[DFT-r2SCAN] Zr2Zn3Al3 intermetallic (Pmmm): lattice parameter a = 4.060 Å, b-axis lattice constant = 4.072 Å, lattice constant c = 8.033 Å, crystallographic density D_x = 5.746 g/cm³, nearest-neighbor distance averaged over all atoms = 2.846 Å, mean separation ⟨d⟩ between aluminum and its 12 closest neighbors = 2.864 Å
[DFT-PBEsol] GdVO4 (gadolinium vanadium oxide) (I41/amd), arsenic at the oxygen position (As(O)), 1 in every 24 substituted: lattice parameter a = 7.274 Å, lattice constant c = 6.345 Å, mean shortest interatomic distance from the doping site = 2.202 Å, lattice volume change on a per-atom basis = 3.269 %
[r²SCAN+rVV10] Zr2TiMoSe8 (C2/m): lattice parameter a = 12.28 Å, b-axis lattice constant = 7.219 Å, lattice constant c = 8.762 Å, crystallographic density D_x = 5.739 g/cm³, nearest-neighbor distance averaged over all atoms = 2.589 Å, angle β between the conventional lattice vectors a and c = 134.5 °
[DFT-r2SCAN] FePd6Hg intermetallic (P4/mmm): lattice parameter a = 3.954 Å, lattice constant c = 7.851 Å, crystallographic density D_x = 12.11 g/cm³, nearest-neighbor distance averaged over all atoms = 2.723 Å, mean separation ⟨d⟩ between mercury and its 12 closest neighbors = 2.850 Å
[DFT-r2SCAN] CdIn2O4 (cadmium indium oxide) (I41/amd), molybdenum at the cadmium position (Mo(Cd)), 1 in every 4 substituted: lattice parameter a = 6.529 Å, lattice constant c = 9.252 Å, average of the 4 shortest interatomic distances from the doping site = 1.969 Å, lattice volume change on a per-atom basis = 1.274 %
[DFT-r2SCAN] YSc2In3Te6 (C2/m): lattice parameter a = 7.467 Å, b-axis lattice constant = 12.87 Å, lattice constant c = 8.324 Å
[DFT-r2SCAN] Mg2AgInSe4 (I-42m), Au substituting for Mg, 10% Au: lattice parameter a = 6.104 Å, lattice constant c = 11.64 Å, average of the 4 shortest interatomic distances from the doping site = 2.590 Å, lattice volume change on a per-atom basis = -0.156 %
[DFT-r2SCAN] Ca2SnO4 (calcium tin oxide) (Pbam), scandium at the tin position (Sc(Sn)), 1 in every 4 substituted: lattice parameter a = 5.750 Å, b-axis lattice constant = 9.661 Å, lattice constant c = 3.276 Å, average of the 6 shortest interatomic distances from the doping site = 2.133 Å, lattice volume change on a per-atom basis = -0.164 %
[DFT-r2SCAN] MgSc2HfO6 (magnesium scandium hafnium oxide) (R3), indium at the hafnium position (In(Hf)), 1 in every 4 substituted: lattice parameter a = 5.320 Å, lattice constant c = 14.24 Å, average of the 6 shortest interatomic distances from the doping site = 2.178 Å, lattice volume change on a per-atom basis = 0.587 %
[DFT-r2SCAN] Mg2AuAg (Fm-3m), Cd substituting for Mg, 1 in 16: lattice parameter a = 6.569 Å, average of the 8 shortest interatomic distances from the doping site = 2.888 Å, lattice volume change on a per-atom basis = 0.394 %
[DFT-r2SCAN] LaAg3Zn2 intermetallic (P63/mmc): lattice parameter a = 4.571 Å, lattice constant c = 13.44 Å
[DFT-r2SCAN] KNaTiF6 (potassium sodium titanium fluoride) (P312): lattice parameter a = 5.631 Å, lattice constant c = 5.374 Å
[DFT-r2SCAN] NaFeO6I (P312): lattice parameter a = 4.985 Å, lattice constant c = 5.160 Å, crystallographic density D_x = 4.512 g/cm³, nearest-neighbor distance averaged over all atoms = 1.939 Å, closest atom–atom distance = 1.875 Å
[HSE06+D3] AgGaP2Se6 (P-31c): lattice parameter a = 6.372 Å, lattice constant c = 13.65 Å, crystallographic density D_x = 4.935 g/cm³, nearest-neighbor distance averaged over all atoms = 2.301 Å, average interlayer distance d = 6.827 Å; vs experiment: a = 6.375, c = 13.32 Å (diffraction); AgGaP2Se6 (β, trigonal): density 5.05 g/cm³ (calculated from lattice parameters, X-ray density)
[DFT-r2SCAN] NaAg3HfS4 (P-43m), Hg substituting for Na, 1 in 4: lattice parameter a = 6.112 Å, average of the 4 shortest interatomic distances from the doping site = 2.902 Å, lattice volume change on a per-atom basis = 0.254 %
[DFT-r2SCAN] YNi3Al2 intermetallic (Cmmm): lattice parameter a = 5.147 Å, b-axis lattice constant = 8.520 Å, lattice constant c = 4.023 Å, crystallographic density D_x = 6.005 g/cm³, nearest-neighbor distance averaged over all atoms = 2.535 Å, mean separation ⟨d⟩ between aluminum and its 8 closest neighbors = 2.508 Å
[DFT-r2SCAN] ZrPdSi (zirconium palladium silicide) (Pnma), hafnium at the zirconium position (Hf(Zr)), 1 in every 8 substituted: lattice parameter a = 6.635 Å, b-axis lattice constant = 3.887 Å, lattice constant c = 7.613 Å, average of the 15 shortest interatomic distances from the doping site = 3.057 Å, lattice volume change on a per-atom basis = -0.303 %
[r²SCAN+D3(BJ)] AgCuS6 (silver copper sulfide) (C2/m): lattice parameter a = 14.12 Å, b-axis lattice constant = 3.580 Å, lattice constant c = 6.662 Å, crystallographic density D_x = 3.614 g/cm³, nearest-neighbor distance averaged over all atoms = 2.120 Å, angle β between the conventional lattice vectors a and c = 96.96 °
[DFT-r2SCAN] BaPt2Ga2 (I4/mmm), Sr substituting for Ba, 1 in 5: lattice parameter a = 4.382 Å, lattice constant c = 11.00 Å, average of the 16 shortest interatomic distances from the doping site = 3.452 Å, lattice volume change on a per-atom basis = -1.279 %
[DFT-r2SCAN] Y2Pt3AlGe4 (yttrium platinum aluminum germanide) (P-4m2), lead at the germanium position (Pb(Ge)) (site 3 of 3), 1 in every 16 substituted: lattice parameter a = 4.108 Å, lattice constant c = 11.08 Å, average of the 5 shortest interatomic distances from the doping site = 2.782 Å, lattice volume change on a per-atom basis = 2.201 %
[DFT-r2SCAN] PdNiGe (palladium nickel germanide) (P-62m): lattice parameter a = 6.234 Å, lattice constant c = 3.574 Å, crystallographic density D_x = 9.843 g/cm³, nearest-neighbor distance averaged over all atoms = 2.419 Å, closest atom–atom distance = 2.369 Å; vs experiment: PdNiGe (PbFCl type, P4/nmm): density 9.74 g/cm³ (X-ray density, X-ray diffraction)
[DFT-r2SCAN] CdHgSSe (Cm), Bi substituting for S (site 1 of 4), 1 in 8: lattice parameter a = 28.39 Å, b-axis lattice constant = 4.324 Å, lattice constant c = 7.345 Å, average of the 4 shortest interatomic distances from the doping site = 2.815 Å, lattice volume change on a per-atom basis = 2.490 %
[DFT-r2SCAN] orthorhombic perovskite BaPbO3, phosphorus at the oxygen position (P(O)) (5-fold site), 1 in every 18 substituted: lattice parameter a = 6.091 Å, b-axis lattice constant = 8.783 Å, lattice constant c = 6.200 Å, average of the 2 shortest interatomic distances from the doping site = 2.503 Å, lattice volume change on a per-atom basis = 5.038 %
[DFT-r2SCAN] Ta2Ge (tantalum germanide) (Pnma), aluminum at the germanium position (Al(Ge)), 1 in every 8 substituted: lattice parameter a = 6.823 Å, b-axis lattice constant = 3.513 Å, lattice constant c = 8.461 Å, average of the 9 shortest interatomic distances from the doping site = 2.712 Å, lattice volume change on a per-atom basis = 0.226 %
[DFT-r2SCAN] Ruddlesden-Popper Ba2ZrO4 (I4/mmm), Ta substituting for Zr, 1 in 5: lattice parameter a = 4.189 Å, lattice constant c = 13.40 Å, average of the 6 shortest interatomic distances from the doping site = 2.021 Å, lattice volume change on a per-atom basis = -0.875 %
[DFT-r2SCAN] Cu2Sb-type MnAlGe (P4/nmm), Ti substituting for Mn, 1 in 8: lattice parameter a = 3.876 Å, lattice constant c = 6.061 Å, average of the 12 shortest interatomic distances from the doping site = 2.697 Å, lattice volume change on a per-atom basis = 2.309 %
[DFT-r2SCAN] SrAg5Al7 (Cm): lattice parameter a = 10.71 Å, b-axis lattice constant = 9.314 Å, lattice constant c = 5.499 Å
[DFT-r2SCAN] SiO2 (Ibam), germanium at the silicon position (Ge(Si)) (site 1 of 2), 1 in every 18 substituted: lattice parameter a = 4.856 Å, b-axis lattice constant = 10.81 Å, lattice constant c = 8.955 Å, average of the 4 shortest interatomic distances from the doping site = 1.720 Å, lattice volume change on a per-atom basis = 0.831 %
[DFT-r2SCAN] CdZn7S6Se2 (P1): lattice parameter a = 3.892 Å, b-axis lattice constant = 6.774 Å, lattice constant c = 13.34 Å
[DFT-HSE06] KCrS2O8 (P-3), vanadium at the sulfur position, 1 in every 6 substituted: lattice parameter a = 4.881 Å, lattice constant c = 8.206 Å, average of the 4 shortest interatomic distances from the doping site = 1.693 Å, lattice volume change on a per-atom basis = 2.898 %
[DFT-r2SCAN] CdAlSbSe (R3m): lattice parameter a = 4.350 Å, lattice constant c = 21.24 Å
[DFT-r2SCAN] Sc4AuZnGa2 intermetallic (R-3m): lattice parameter a = 4.743 Å, lattice constant c = 23.25 Å